Computed values

* wurtzite InP, (11-20) slab, 8.3 Å thick: HSE06@PBE theoretical lowest direct bandgap 2.124 eV [expt.: InP (P63mc): band gap = 1.42 eV (nanostructure, 300 K, photoluminescence)]
* trigonal ordered CdS0.5Se0.5 (#156): HSE06@PBE theoretical lowest direct bandgap 1.471 eV
* tetragonal AgIO4 (#121), (100) slab, 7.8 Å thick: HSE06 theoretical lowest direct bandgap 1.500 eV
* ordered In0.5Ga0.5N, (11-20)-cut slab, thickness: approx. 8 Å, indexing: ordered cell, substitution: Bi for outermost In: PW91 theoretical lowest direct bandgap 1.490 eV
* rhombohedral BiSbTe3 (#160), 2D sheet, 3 ML: PBE+D3 theoretical lowest direct bandgap 0.340 eV
* monoclinic BiSbSeTe2 (#10), 2D sheet, 2 ML: r²SCAN+D3(BJ) theoretical lowest direct bandgap 0.700 eV
* trigonal SSeZr (#156), 2D sheet, 3 ML: HSE06@PBE theoretical lowest direct bandgap 2.310 eV
* HfMoO5 (Pmn21), (100) surface, 5.7 Å film: PBE0@PBE theoretical lowest direct bandgap 4.972 eV